Computed values

BaSrTiSnO6 (space group F-43m), -4.5% biaxial strain in the (001) plane, other dimensions held by LDA => calculated direct gap E_g,dir 3.574 eV
anduoite (ruthenium diarsenide), +3% isotropic strain within the (001) plane by GGA-PBE => a-axis length 5.650 Å, lattice parameter b 6.428 Å, cell parameter along the c axis 2.968 Å, calculated density 7.731 g/cm3, average nearest-neighbor distance ⟨d_NN⟩ 2.529 Å, minimum first-shell distance around Ru 2.529 Å [measured: RuAs2 (Pnnm): a = 5.41, b = 6.17 Å (on the paper's own axes); unstrained RuAs2 (loellingite, Pnnm): density = 8.364 g/cm³ (298 K)]
Nb2TiRuO8 (space group P2/m) by GGA-PBE => net magnetization 0.0 μB per atom
Ti4ZnSnN2 (space group P-6m2), -1% biaxial strain in the (0001) plane by optB86b-vdW => density of electronic states g(E) within roughly 0.2 eV on either side of the Fermi level 0.571 states/eV per atom, strain energy 2.614 meV atom⁻¹, mean in-plane normal stress in the tension-positive convention -2.768 GPa
orthorhombic FeTaO₂Se₂ (space group Cmmm) by GGA-PBEsol (remark: not the ground state) => heat of formation -1.2 eV atom⁻¹
cubic Ta₃WC₄ (space group Pm-3m) by GGA-PBEsol => bulk modulus B_0 357 GPa
TaWCN (space group Cm), +4.5% uniaxial strain along [010] by GGA-PBEsol => DOS(E_F) 0.096 states/eV per atom, strain energy 35.51 meV atom⁻¹, uniaxial stress σ (positive in tension) 23.21 GPa
NaAu (space group Fd-3m) by PET-OMat-S (machine-learned potential) => volume 21 Å³ per atom
cubic ZrCu₂Cd (space group Fm-3m) by MACE-MPA-0 (machine-learned potential) => volume 17 Å³ per atom
Cd2Zn3S4Se (space group R3m), at 1 GPa by r²SCAN => volume 22 Å³ per atom
altaite (lead(II) telluride), +1.5% strain applied along the [001] axis by GW (G0W0@PBE) => calculated energy gap 1.2 eV [measured: unstrained PbTe (Fm-3m): band gap = 0.29 eV (powder, diffuse reflectance)]
trigonal MgGeN₂ (magnesium germanium nitride) (space group P3m1) by GGA-PBEsol => bulk modulus B_0 139 GPa